First-principles data

| Crystal | Symmetry | experimental value | Functional | Result |
|---|---|---|---|---|
| Na₂ReF₆ | P4₂/mnm, tetragonal | - | DFT-r2SCAN | Re magnetic moment 1.49 μ_B |
| Sc₄FeIn | C2/c, monoclinic | - | DFT-r2SCAN | Fe magnetic moment -2.04 μ_B |
| MnNpO₄(OH)₂ | P1̄, triclinic | - | r2SCAN+U | Mn magnetic moment 3.28 μ_B; Np magnetic moment 0.25 μ_B |
| Hf₂MnRu | P4/mmm, tetragonal | - | DFT-r2SCAN | Hf magnetic moment -0.30 μ_B; Mn magnetic moment 2.97 μ_B |
| NiRhPd14 | Amm2 | - | DFT-r2SCAN | Ni magnetic moment 1.24 μ_B; Rh magnetic moment 1.33 μ_B |
| EuFeOSe | P4/nmm, tetragonal | - | DFT-r2SCAN | Eu magnetic moment 6.18 μ_B; Fe magnetic moment -3.17 μ_B; O magnetic moment -0.10 μ_B; Se magnetic moment -0.13 μ_B |
| CeMgSn | Pnma, orthorhombic | ordered moment 1.45 μB (for Ce, 2 K, neutron powder diffraction) | DFT-r2SCAN | Ce magnetic moment 1.35 μ_B; Mg magnetic moment 0.04 μ_B; Sn magnetic moment -0.06 μ_B |
| SrRhO3 | Cmcm | - | DFT-r2SCAN | Rh magnetic moment 0.49 μ_B |
| Rb₃Re₂O₈ | R3̄m, rhombohedral | - | DFT-r2SCAN | Re magnetic moment 0.17 μ_B |
| Ca₃Mn₂CmO₈ | P4mm, tetragonal | - | r2SCAN+U | μCm -6.24 μ_B |
| SrIrF₆ | Fm3̄m, cubic | - | DFT-r2SCAN | Ir magnetic moment 0.52 μ_B |
| Ca₂CuRhO₆ | P2₁/c, monoclinic | - | DFT-r2SCAN | Cu magnetic moment 0.88 μ_B; Rh magnetic moment 1.05 μ_B |
| Zr₃Fe₂Rh | P4/mmm, tetragonal | - | DFT-r2SCAN | Fe magnetic moment 1.70 μ_B; Rh magnetic moment -0.04 μ_B |
| GdY₃Fe₄O₁₂ | Pm, monoclinic | - | r2SCAN+U | Gd magnetic moment 6.85 μ_B |
| Ag₇MnF₁₂ | P1̄, triclinic | - | r2SCAN+U | Mn magnetic moment 2.59 μ_B |
| Ti₂CrIr₅ | Pbam, orthorhombic | - | DFT-r2SCAN | Ti magnetic moment 0.06 μ_B; Cr magnetic moment 2.78 μ_B |
| LiCeCuCl6 | P-1 | - | DFT-r2SCAN | Ce magnetic moment 0.71 μ_B; Cu magnetic moment -0.45 μ_B |
| LiNiFeF6 | P42nm | - | r2SCAN+U | Ni magnetic moment -1.74 μ_B; Fe magnetic moment 4.09 μ_B |
| V₄FeGaC₂ | P6̄m2, hexagonal | - | DFT-r2SCAN | Fe magnetic moment 2.78 μ_B; C magnetic moment 0.04 μ_B |
| K₃Pu₂TiS₆ | C2/m, monoclinic | - | DFT-r2SCAN | Pu magnetic moment 4.73 μ_B; Ti magnetic moment 0.84 μ_B |
| MnVO₄ | Pc, monoclinic | - | r2SCAN+U | Mn magnetic moment 3.31 μ_B; V magnetic moment 0.18 μ_B |
| C15b Laves phase CaMgNi₄ | - | - | DFT-r2SCAN | Ni magnetic moment 0.39 μ_B |
| Ba₁₂Sr₃Ca | P4/mmm, tetragonal | - | DFT-r2SCAN | Ca magnetic moment 0.04 μ_B |
| Ca₄GaN | Cmcm, orthorhombic | - | r2SCAN+rVV10 | Ga magnetic moment -0.12 μ_B |